formula  space group  system  expt.  functional  VBM depth below vacuum [eV]
orthorhombic ordered W₀.₅Mo₀.₅Se₂  Pmmn, orthorhombic  nanosheet, 5 layers  -  DFT (PBE)  4.90
trigonal ordered In₀.₅Ga₀.₅P  P3m1, trigonal  (112̄0) slab, 10.0 Å film  -  r2SCAN meta-GGA  5.51
tetragonal ordered In₀.₈Al₀.₂As  I4̄m2, tetragonal  (100) slab, 6.4 Å film  -  r2SCAN meta-GGA  5.15
alpha-Ga2O3  R-3c  (0001) surface, 9.0 Å film  -  HSE06@PBE  8.23
tetragonal stannic oxide  P4₂/nmc, tetragonal  (100) slab, 14.4 Å film  SnO2 (rutile, P42/mnm): ionisation energy = 8.5 eV  RPBE  6.49
SOD-magnesia  -  (001) slab, 9.4 Å film  MgO (Fm-3m): ionisation energy = 9.1 eV (UPS)  revTPSS  4.29
alpha-elemental tin  -  (110) slab, 11.5 Å film, hydrogen-capped  -  DFT-LDA  4.44
trigonal ordered Cd₀.₅Zn₀.₅Se  P3m1, trigonal  (112̄0) slab, 6.1 Å film  -  HSE06@PBE  6.43
gallium(III) arsenide  -  (110) thin film, about 8 Å thick, with Sb for the outermost As  -  DFT (PBEsol)  4.41
cotunnite-type barium dichloride  -  (010) slab, 7.0 Å film  -  DFT (PBEsol)  7.06
monoclinic hafnium dioxide  P2₁/c, monoclinic  (010) slab, 5.2 Å film  -  DFT (PBEsol)  3.87
As2Se3  P21/c  sheet, 2 layers  -  r²SCAN+rVV10  5.33